compound; symmetry; system; method; result; lab value
Cu3Au-type MnNi₃; -; +0.8% biaxial strain in the (001) plane; MEAM (force field); V/N 11 Å³/atom; unstrained MnNi3 (Pm-3m): volume = 11.60 Å³/atom (diffraction)
WRu2Cu; Pmmm; -; AM05; ΔEf 0.1 eV atom⁻¹; -